Computed values

Compound & Symmetry & System & Functional & Remark & Result & observed \\
\hline
ordered Cd0.75Hg0.25S0.5Se0.5 & Pmm2 & biaxial ε∥ = +0.75%, (100) plane & PBE+D3(BJ) & - & mean electron mass 0.05 electron masses & - \\
L10-ordered FePt & - & biaxial ε∥ = -1%, (001) plane & DFT-r2SCAN & - & volume 13.8 Å³ per atom & unstrained FePt (P4/mmm): volume = 13.70 Å³/atom (diffraction) \\
quartz (SiO2) & P3121 & - & PET-OMAD-S (machine-learned potential) & - & volume 12.9 Å³ per atom & volume = 12.56 Å³/atom (diffraction) \\
CaCu5-type LaCo5 & - & ε_biax = +2% in the (0001) plane, all other strains zero & DFT (LDA) & - & net moment 1.14 μB per atom & unstrained LaCo5 (CaCu5 type, P6/mmm): saturation moment per atom = 1.18 μB (4.2 K) \\
InScAl2N4 & Cm & on the lattice of InGaAl2N4 & DFT-PBEsol & - & mean distance to the nearest neighbour 1.910 Å; mean distance from the Sc site to its 4 nearest neighbours 2.019 Å & - \\
HfCo2PtSi4 & Pm & - & DFT-PBE & - & density 9.005 g/cm³; mean distance to the nearest neighbour 2.374 Å; lattice constant a 5.998 Å; lattice constant b 3.002 Å; lattice constant c 6.358 Å; β of the conventional cell 103.5 ° & - \\
Magnéli phase V5O9 & - & biaxial ε∥ = +2.4%, (001) plane & DFT-PBEsol & - & volume 10.1 Å³ per atom & unstrained V5O9 (P-1): volume = 9.99 Å³/atom (diffraction) \\
HfTa & I41/amd & - & DFT-PBEsol & doubtful: it includes the strain energy of another functional's geometry & energy of formation 0.17 eV per atom & - \\